Simulation summary

DFT (r2SCAN) predicts that cubic K2ReBr6 (Fm-3m) (remark: not the ground state) has a largest spin moment on one atom of 2.532 μB.
PBE+U predicts that Ga2V2Rb2O7 (Imm2) has a largest spin moment on one atom of 1.780 μB.
DFT (PBE) gives IrTbSi2 (Immm) (under uniaxial strain of -3% in the [100] direction) a largest spin moment on one atom of 5.958 μB, an energy relative to the unstrained cell of 7.928 meV/atom and a uniaxial stress, positive in tension of -4.668 GPa.
vdW-DF2 predicts that HfTi3Se8 (Cmmm) has a largest spin moment on one atom of 0.479 μB.
DFT (r2SCAN) predicts that La4Al3FeO12 (Im-3m) (-1.2% biaxial strain in the (001) plane) has a largest spin moment on one atom of 0.915 μB, an energy relative to the unstrained cell of -12.95 meV/atom and a mean in-plane stress, positive in tension of -4.032 GPa.
hybrid DFT (HSE06) predicts that a 2D sheet of FeRuBr6 (in-plane strain: +1.6%, biaxial) (remark: doubtful) has a largest spin moment on one atom of 3.993 μB.
HSEsol gives MoMnN2 (P-6m2) (-1% (11-20) biaxial strain) (remark: doubtful: the cells may be in different spin or electronic states, so their differences needn't come from the stated change) a largest spin moment on one atom of 3.033 μB.
PBE+U gives CrK8O6 (P63cm) a largest spin moment on one atom of 1.990 μB.
PBE+U predicts that CrGd2SbO7 (Imma) has a largest spin moment on one atom of 6.840 μB.
TASK gives manganese phosphorus trisulfide (MnPS3) (C2/m) (+2.4% biaxial strain in (001), no Poisson relaxation) a largest spin moment on one atom of 4.450 μB. Measurements on unstrained MnPS3 (C2/m) find an ordered moment of 4.43 μB (for Mn, by neutron diffraction).
PBE+U gives PbFe3SeO8 (Fdd2) a largest spin moment on one atom of 4.210 μB.
DFT (r2SCAN) gives BaCa2V6O15 (P1) a largest spin moment on one atom of 1.000 μB.
PBE+U predicts that PbSbVO5 (P-1) has a largest spin moment on one atom of 0.000 μB.
DFT (PBE) predicts that a 2D sheet of cobalt chloride (CoCl2) has a largest spin moment on one atom of 2.511 μB.
WC gives PdHg3Mn4 (Im-3m) a largest spin moment on one atom of 3.819 μB.
DFT (PBE) gives AlVLi2O4 (P2/m) a largest spin moment on one atom of 1.794 μB.
hybrid DFT (HSE06) gives VTiNb2S8 (Cm) (+3% (001) biaxial strain) a largest spin moment on one atom of 1.602 μB.
DFT (PBEsol) predicts that LiNbO3-type manganese metastannate (+2% biaxial strain in (0001), no Poisson relaxation) (remark: doubtful: differences from other cells or methods may come from unequal k-meshes, smearings or other settings) has a largest spin moment on one atom of 3.954 μB.
HSEsol gives a 2D sheet of CoBrCl (in-plane strain: +0.5%, biaxial) a largest spin moment on one atom of 2.642 μB.
DFT (PBE) predicts that Ni2MnCr3B4 (Cmcm) has a largest spin moment on one atom of 0.840 μB.
DFT (r2SCAN) predicts that a sheet of V2S3Se (+4% biaxial strain in its plane) has a largest spin moment on one atom of 1.164 μB, an energy relative to the unstrained cell of 37.11 meV/atom and a mean in-plane stress, positive in tension of 4.641 N/m.
DFT (PBE) predicts that Sn3FeTi (Cmce) has a largest spin moment on one atom of 2.220 μB.
DFT (r2SCAN) gives BaSr3V4O12 (P4/mmm) a largest spin moment on one atom of 1.110 μB.
DFT-LDA gives LiFePO4 (Pnma) a largest spin moment on one atom of 3.546 μB. Measurements on LiFePO4 (Pnma) find an ordered moment of 4.09 μB (for Fe).
WC predicts that GaFeCs2S4 (C2) has a largest spin moment on one atom of 3.517 μB.
DFT (PBE) gives ScFeLa2O6 (P4/mmm) (at 5 gigapascals) (remark: doubtful) a largest spin moment on one atom of 2.028 μB.
AM05 predicts that a 2D sheet of Bi2MnS4 (in-plane strain: +0.5%, biaxial) has a largest spin moment on one atom of 4.470 μB.
DFT (PBEsol) predicts that Al5Cu2Rh5Ti2 (P4mm) (remark: doubtful) has a largest spin moment on one atom of 0.113 μB.
DFT (r2SCAN) predicts that Cr2BiAuO6 (R3) has a largest spin moment on one atom of 2.830 μB.
DFT (PBEsol) gives MnCr2O4 (F-43m) a largest spin moment on one atom of 4.312 μB.
PBE+U gives Gd2Eu3Al5 (Pmmn) a largest spin moment on one atom of 7.070 μB.
DFT (r2SCAN) gives ReV2Sr3O9 (C2) a largest spin moment on one atom of 1.500 μB.